Crystal, Symmetry, Case, Functional, Remark, Result, experiment
rhombohedral Ni3TeO6, R3, -, AM05, -, volume 10.2 Å³ per atom, volume = 10.34 Å³/atom (diffraction)
cubic Ru3Sn7, Im-3m, -, vdW-DF-cx, -, lattice constant a 9.361 Å, a = 9.351 Å (Ir3Sn7 type (D8f))
full-Heusler Co2FeSi, -, -, BEEF-vdW, -, magnetic moment 1.41 μB per atom, "saturation moment per atom = 1.45 μB (polycrystal, 4.2 K, SQUID magnetometry)"
hexagonal Zr5Sn3, P63/mcm, -, DFT (PBE), -, lattice constant a 8.538 Å; lattice constant c 5.802 Å, a = 8.461 Å (Mn5Si3 type)
cubic PrB6, Pm-3m, -, r2SCAN meta-GGA, -, formation energy -0.56 eV per atom, -
B1 CdO, -, -, DFT (PBEsol), -, formation energy -1.07 eV per atom, "formation enthalpy = -258.4 kJ/mol (cubic, 298 K)"
tetragonal Na3SbS4, P-421c, -, revPBE, -, lattice constant a 7.378 Å; lattice constant c 7.571 Å, "a = 7.16, c = 7.291 Å (tetragonal, powder, structural analysis from earlier work)"
bunsenite (NiO), -, -, DFT-LDA, -, spin moment of Ni 1.14 μB, "ordered moment = 2 μB (for Ni, bulk)"
GdPdBi, F-43m, -, DFT-LDA, -, formation energy -0.99 eV per atom, -
orthorhombic Sm4GaSbS9, Aea2, -, r²SCAN+D3, -, lattice constant a 13.632 Å; lattice constant b 13.993 Å; lattice constant c 14.211 Å, "a = 13.64, b = 13.983, c = 14.166 Å (293 K, diffraction, on the paper's own axes)"
hexagonal WC, P-6m2, -, r2SCAN meta-GGA, -, elastic constant C33 998 GPa; elastic constant C44 315 GPa; elastic constant C66 247 GPa, "C33 = 972 GPa (single crystal), C44 = 328 GPa (single crystal)"
trippkeite CuAs2O4, -, -, r²SCAN0, -, volume 14.6 Å³ per atom, volume = 14.69 Å³/atom (diffraction)
orthorhombic Ba2InSbSe5, Cmc21, -, r2SCAN meta-GGA, -, cohesive energy 3.80 eV per atom, -
Ag, Fm-3m, -, r²SCANh, -, volume 17.3 Å³ per atom, volume = 17.06 Å³/atom (diffraction)
CsCl-type RuAl, -, -, HSE06+D3, -, isotropic shear modulus 132 GPa; isotropic Young's modulus 336 GPa; isotropic Poisson's ratio 0.274; elastic constant C11 397 GPa; elastic constant C12 174 GPa; elastic constant C13 174 GPa, "shear modulus = 106 GPa (polycrystal, experimental column of Table 8), Young's modulus = 271 GPa (polycrystal, experimental column of Table 8), Poisson's ratio = 0.28 (polycrystal, experimental column of Table 8)"
cubic CrN, -, -, PBE0, in its own antiferromagnetic order, magnetic moment 0.00 μB per atom, -
rhombohedral CrBr3, -, -, DFT (PBEsol), without LO-TO splitting, highest zone-center phonon 302 cm⁻¹, "highest zone-centre phonon = 278 cm⁻¹ (rhombohedral BiI3 type, single crystal, Raman spectroscopy)"
hexagonal HoB2, P6/mmm, -, r²SCANh, -, formation energy -0.68 eV per atom, -
monoclinic AuTeI, P21/c, on the r2SCAN+rVV10 structure, PBE0, -, theoretical least direct gap 2.05 eV, "optical gap = 0.9 eV (approximate value, spectral reflectance)"
α-BiB3O6, C2, -, revTPSS, -, isotropic shear modulus 25.3 GPa; isotropic Young's modulus 64.1 GPa; isotropic Poisson's ratio 0.267; elastic constant C11 180 GPa; elastic constant C12 64.2 GPa; elastic constant C13 60.7 GPa, -
monoclinic InSb2Se4Br, C2/m, -, MS2, -, volume 28.0 Å³ per atom, "volume = 27.35 Å³/atom (293 K, diffraction)"
hexagonal MnPtGa, -, -, r²SCAN+D3, -, spin moment of Mn 4.00 μB, -
Fe2P-type Pd2Ge, -, -, r²SCAN+rVV10, -, volume 14.9 Å³ per atom, -
GdNi, Cmcm, -, "PET-OMATPES (a learned potential that was trained on r²SCAN), at its own relaxed structure and not DFT's", -, formation energy -0.30 eV per atom, "formation enthalpy = -60 kJ/mol, or -0.31 eV/atom (298 K, high temperature calorimetry)"
CaFeSi2O6, C2/c, -, revPBE, -, bulk modulus 90 GPa, bulk modulus = 120.4 GPa (Brillouin scattering)
spinel MnV2O4, -, -, revTPSS, -, lattice constant a 8.450 Å, "a = 8.52 Å (cubic spinel, 298 K)"
orthorhombic Ba2YCu4O8, Cmmm, -, vdW-DF2, -, elastic constant C33 154 GPa; elastic constant C44 7.6 GPa; elastic constant C66 44.1 GPa, -
α-FeP4, -, on the r2SCAN structure, G0W0 from PBE, -, theoretical least direct gap 1.17 eV, "band gap = 0.32 eV (monoclinic, 300 K, thermal gap, twice the resistivity activation energy, resistivity vs temperature)"
hexagonal LaBr3, P63/m, -, B3LYP, -, lattice constant a 8.312 Å; lattice constant c 4.528 Å, "a = 7.971, c = 4.522 Å"
TlGaTe2, I4/mcm, -, r²SCAN+D4, -, formation energy -0.45 eV per atom, -
hausmannite (Mn3O4), -, -, optB86b-vdW, -, lattice constant a 5.730 Å; lattice constant c 9.374 Å, "a = 5.757, c = 9.424 Å (10 K, neutron powder diffraction)"
monoclinic TeCl4, C2/c, -, r²SCAN0, -, theoretical least direct gap 4.96 eV, -